Simulation summary

According to DFT-r2SCAN, Ni₂TaSi₂ (space group #139) has a cell volume per atom of 12.6 Å^3/atom.

According to DFT-r2SCAN, paraelectric lithium metatantalate has a cell volume per atom of 10.6 Å^3/atom. In the lab, LiTaO3 (R3c) shows a volume of 10.57 Å³/atom (293 K, diffraction).

According to LAK, ordered InP₀.₅As₀.₅ (space group #115) has a cell volume per atom of 28.2 Å^3/atom.

According to DFT-PBEsol, TaMoTiC₃ (space group #156) (at a pressure of 12 GPa) has a cell volume per atom of 10.0 Å^3/atom.

According to revTPSS, Na2ZnSnSe4 (space group I-42m) has a cell volume per atom of 23.5 Å^3/atom.

At the PET-OMat-S (machine-learned potential) level, In₄Mn₈TiTa₃ (space group #221) shows a cell volume per atom of 14.9 Å^3/atom.

At the DFT-HSE06 level, InAlAs2 (space group P3m1) (-1% biaxial strain in the (11-20) plane) shows a cell volume per atom of 25.2 Å^3/atom.

According to DFT-r2SCAN, FeLuGe₂ (space group #63) has a cell volume per atom of 17.2 Å^3/atom.

According to MACE-MPA-0 (machine-learned potential), Mn₂LaSi₂N (space group #65) (-0.5% uniaxial deformation along [100]) has a cell volume per atom of 14.3 Å^3/atom.

At the Stillinger-Weber (force field) level, CdZnTe2 (space group P-4m2) (+3% uniaxial strain along [110]) shows a cell volume per atom of 31.3 Å^3/atom.

At the BEEF-vdW level, Ti2WMn3 (space group P4/mmm) shows a cell volume per atom of 13.3 Å^3/atom.

At the DFT-r2SCAN level, Zn₆TeS₅ (space group #157) shows a cell volume per atom of 20.9 Å^3/atom.